DFT results

Calculations on Y2C3N6 in C2/m (-1.2% biaxial strain in the (001) plane) with r²SCAN yield a lowest q = 0 optical phonon frequency ν_opt (minus sign if imaginary) of 113.6 cm^-1, an orientationally averaged electronic relative permittivity εr,∞ of 4.264 and a zero-frequency electronic refractive index (directional average) of 2.065. With PBEsol, we obtain for CdB2O4 in Cccm (ε_[100] = -0.8%, uniaxial) (remark: without LO-TO splitting) an ω_max(Γ) of 1234 cm^-1. With r²SCAN+D3(BJ), we obtain for In2Bi2Se5 in P-3m1 (-3% isotropic strain within the (0001) plane) a strain perpendicular to the (0001) plane of 3.797 %. Calculations on Sr2CaAg in P4mm with PBEsol (remark: doubtful) yield an average vF of 2.992 10⁵ m/s. Calculations on Li2MgCl4 in Cmmm with TM yield a hole effective mass mh* harmonically averaged over directions of 1.353 mₑ. With r²SCAN, we obtain for VZn3 in Fm-3m a V/N of 14.1 A^3/atom. When VZn3 (Pm-3m) is measured, the volume is 14.24 Å³/atom (diffraction). With HSE06, we obtain for CaMgSe2 in Cmcm a V/N of 25.5 A^3/atom. Calculations on BaSr3Zn4In4 in Pm with PBEsol yield a formation energy per atom of -0.36 eV per atom. With PBEsol, we obtain for Ca3LaPd2Zn4 in C2 a V/N of 21.4 A^3/atom. With r²SCAN, we obtain for Ba2Zn in Amm2 a formation energy per atom of -0.06 eV per atom. With r²SCAN, we obtain for HfZrSi2O8 in I-4 (-2.4% isotropic strain within the (001) plane) a calculated Eg of 4.99 eV. With PET-OMAD-S+D3(BJ) (machine-learned potential), we obtain for Li2TiI6 in R-3 (on the lattice of Li2HfI6) a lowest q = 0 optical phonon frequency ν_opt (minus sign if imaginary) of 47.69 cm^-1. With rVV10, we obtain for HfSe5 in Cmcm a B0 of 30 GPa. With LDA, we obtain for TaAu in P4/nmm a V/N of 16.9 A^3/atom. Calculations on Ir2SOCl2 in Pm with rVV10 (remark: doubtful: the cell and its end members may not have kept one structure) yield an enthalpy of mixing ΔH_mix from the P3m1 end members IrSCl and IrOCl of 8.681 meV atom⁻¹. With mBEEF, we obtain for Sr4BaTe5 in I4/mmm a conduction-band effective mass of 0.42 mₑ. Calculations on NaAlO2 in I-42d with PBEsol yield a static dielectric constant ε0 of 6.8. With PBEsol, we obtain for B31 NiSi (ε_[010] = +0.75%, uniaxial) a V/N of 11.8 A^3/atom. As measured, unstrained NiSi (Pnma) has a volume of 12.09 Å³/atom (diffraction). Calculations on HfNiP in P-6m2 (+2.4% isotropic strain within the (0001) plane) with r²SCAN-L yield a V/N of 14.7 A^3/atom. Calculations on HfTi2Ag2NiAl3 in Amm2 with r²SCAN yield a formation energy per atom of -0.29 eV per atom. Calculations on RuSi2 in Fm-3m with RPA@PBEsol (remark: doubtful: it includes the strain energy of another functional's geometry) yield a formation energy per atom of -0.14 eV per atom. Experiment gives RuSi2 (phase not stated) a formation enthalpy of -16 kcal/mol, or -0.231 eV/atom (298 K). Calculations on HfWO4 in I41md with HSE12s (remark: doubtful) yield a calculated Eg of 0.98 eV. Calculations on BaSnWO6 in P312 with PBEsol yield a static dielectric constant ε0 of 16.8. Calculations on Ra2PdO3 in Immm with LDA yield an electronic density of states near the Fermi level (within about 0.4 eV) of 0.271 states/eV per atom. Calculations on Y2IrCuC in P4/mmm with PBEsol yield a B0 of 126 GPa. With r²SCANh, we obtain for BSe in Fmm2 a calculated lowest direct band-gap energy E_dir of 3.965 eV. Calculations on Si4C3Ge in Pmm2 with PBEsol yield a V/N of 12.2 A^3/atom. Calculations on ZrNi2Ge in P6_3/mmc with LAK yield an electronic density of states near the Fermi level (within about 0.2 eV) of 0.694 states/eV per atom. Calculations on Yb2ScInO in P4/mmm with PBEsol yield a B0 of 81 GPa. Calculations on Fe2PtPd in P4/mmm (+0.8% biaxial strain in the (001) plane) with r²SCAN yield a strain perpendicular to the (001) plane of -0.790 %. With PET-OMAD-S+D3(BJ) (machine-learned potential), we obtain for Mg4PbSiO8 in P3m1 a lowest q = 0 optical phonon frequency ν_opt (minus sign if imaginary) of -45.23 cm^-1. With PBEsol, we obtain for TaIr5 in Cmmm (-0.75% isotropic strain within the (001) plane) a V/N of 14.4 A^3/atom.